crystal  symmetry  system  method  remark  result  measured
Ge3Si  C2/m  -  GFN1-xTB (tight binding)  -  volume 23.7 Å³ per atom  -
RbBrF6  R-3m  (10-10) in-plane biaxial strain of +3%  HSE06  -  volume 18.3 Å³ per atom  -
NbW3  Immm  pressure: 4 GPa  rev-vdW-DF2  -  calculated band gap 0.00 eV  -
CaRhO6Br  P312  -  PBEsol  without LO-TO splitting  highest zone-center phonon 683 cm⁻¹  -
chalcopyrite AgAlTe2  -  (110) in-plane biaxial strain of +0.8%  PBEsol  without LO-TO splitting  highest zone-center phonon 309 cm⁻¹  -
BaTe3  C2/m  -  PET-OMat-S (machine-learned potential)  -  lowest optical phonon at the zone centre (negative if imaginary) 34.88 cm⁻¹  -
half-Heusler NbRuSb  -  (001) in-plane biaxial strain of -2.4%  HSEsol  -  calculated band gap 0.85 eV  -
Cu2ZnBr4  P-42m  -  PBEsol  -  elastic constant C13 24.68 GPa; elastic constant C33 38.19 GPa; elastic constant C44 18.69 GPa; Poisson's ratio (Hill average) 0.314; longitudinal speed of sound in a polycrystal 2.971 km/s; transverse speed of sound in a polycrystal 1.546 km/s  -
Au2ZnSiTe4  I-4  -  PET-OMat-S (machine-learned potential)  -  volume 30.1 Å³ per atom  -
B8 BaO  -  (10-10) in-plane biaxial strain of -1%  AM05  without LO-TO splitting  highest zone-center phonon 433 cm⁻¹  unstrained BaO (Fm-3m): highest zone-centre phonon = 146 cm⁻¹ (infrared TO mode)
Fe2Pd  Cmmm  -  EAM (force field)  -  shear modulus (Hill average) 47.82 GPa; Young's modulus (Hill average) 129.9 GPa; Poisson's ratio (Hill average) 0.358; longitudinal speed of sound in a polycrystal 4.802 km/s; transverse speed of sound in a polycrystal 2.257 km/s; elastic Debye temperature 322.8 K  -
L10 PtMn  -  -  HSEsol  -  volume 14.8 Å³ per atom  volume = 14.66 Å³/atom (diffraction)
SnGe  P3m1  at 1.5 GPa  r²SCAN-L  -  density of states within about 0.2 eV of the Fermi level 0.130 states/eV per atom  -
AgCuIn2Se4  I-42m  -  r²SCAN  -  formation energy -0.54 eV per atom  -
CdZn2Te3  Cmc21  -  PBEsol  without LO-TO splitting  highest zone-center phonon 189 cm⁻¹  -
TaAgAl  I4mm  -  rev-vdW-DF2  -  density of states within about 0.2 eV of the Fermi level 0.504 states/eV per atom; mean Fermi velocity 4.007 10⁵ m/s  -